1. NbSe2Br2 (C2/m): HSE06@PBE theoretical VBM–CBM gap 1.23 eV
2. Al2As2In3P3 (Imm2): HSE theoretical Eg^dir 1.846 eV
3. lanthanum cobaltate (Imma): WC density of states N(E) averaged over approximately EF ± 0.2 eV 0.726 states/eV per atom, spin polarization around the Fermi energy -64.45 %, highest spin magnetic moment among all atomic sites 1.052 μB
4. Co2NiPtSi4 (Pm): GGA-PBEsol cell volume per atom 12.5 Å3/atom
5. Hg4S3Se (P3m1): MACE-MPA-0 (machine-learned potential) ΔEf -0.15 eV atom⁻¹
6. TiV (I41/amd): GGA-PBEsol cell volume per atom 14.6 Å3/atom
7. Mg4S2SeTe (P3m1): PET-OMat-S (machine-learned potential) (remark: without LO-TO splitting) maximum zone-center phonon frequency (no LO-TO splitting) 350 cm^-1
8. F7GeTl3 (P4/mbm), biaxial ε∥ = +1.6%, (001) plane: r²SCAN conduction-band effective mass 0.50 m_e
9. MgO2Zn (P3m1), biaxial ε∥ = +2%, (0001) plane: DFT-LDA hole effective mass (harmonic mean over directions) 0.947 m_e, E_strained − E_unstrained 5.334 meV/atom, half-trace of the in-plane stress tensor (compression negative) 3.610 GPa
10. Si2Sn (Cm): SCAN (remark: doubtful) density of states N(E) averaged over approximately EF ± 0.4 eV 0.077 states/eV per atom
11. Al2BN3, sheet, +2% biaxial strain in its plane: PBE+D3 theoretical Eg^dir 3.514 eV
12. Al2CoRu (P4/mmm): SevenNet-0 (machine-learned potential) isotropic shear modulus μ (Hill approximation) 55.81 GPa, E_Hill 152.8 GPa, elastic stiffness constant C11 253.3 GPa, elastic stiffness constant C12 169.6 GPa, elastic stiffness constant C13 168.2 GPa, elastic stiffness constant C33 232.1 GPa
13. NbS3Se3W2, atomically thin sheet: r²SCAN density of states N(E) averaged over approximately EF ± 0.2 eV 0.365 states/eV per atom
14. TaTe4W, atomically thin sheet, under an in-plane biaxial strain of -0.75%: RPBE WF 4.69 eV
15. AlBiO4 (I-4): PBE0@PBE theoretical VBM–CBM gap 3.96 eV
16. GeScY (I4/mmm): PET-OMat-S (machine-learned potential) (remark: without LO-TO splitting) maximum zone-center phonon frequency (no LO-TO splitting) 241 cm^-1
17. stannic sulfide (Fd-3m), +2% strain along [110], no Poisson relaxation: r²SCAN softest optical mode frequency at q = 0 (negative if unstable) 63.28 cm^-1, mean electronic dielectric constant ε∞ 6.330, n_avg (long-wavelength limit, mean over directions) 2.516 [measured: unstrained SnS2 (CdI2 type, P-3m1): refractive index 2.72 (single crystal, at 2100 nm, in the basal plane, 300 K, reflectivity); unstrained SnS2 (P-3m1): electronic permittivity 7.6 (in the basal plane)]
18. molybdenum monophosphide (P63/mmc): LDA (VWN) (remark: doubtful) density of states at the Fermi level 0.461 states/eV per atom
19. cubic strontium difluoride (Fm-3m), P = 6 GPa: PBE+D4 cell volume per atom 15.4 Å3/atom [measured: SrF2 (Fm-3m) at ambient pressure: volume 15.54 Å³/atom (diffraction)]
20. dialuminum triselenide (R3), biaxial ε∥ = +1.5%, (0001) plane: PBE+D4 cell volume per atom 24.9 Å3/atom [measured: unstrained Al2Se3 (Cc): volume 24.63 Å³/atom (diffraction)]
21. Te (Pm-3m): PBE+D3(BJ) density of states N(E) averaged over approximately EF ± 0.4 eV 0.554 states/eV per atom
22. Hf8O13 (R-3), biaxial ε∥ = -0.8%, (10-10) plane: PET-MAD-S 1.6+D3(BJ) (machine-learned potential) E_strained − E_unstrained 1.147 meV/atom, half-trace of the in-plane stress tensor (compression negative) -1.692 GPa
23. AsBiCa3 (Pm-3m): LDA+SOC cell volume per atom 31.3 Å3/atom
24. Ge4Sn (I-4m2), +2.25% [100]/[001] shear strain: SevenNet-l3i5 (machine-learned potential) E_strained − E_unstrained 0.843 meV/atom, τ 0.464 GPa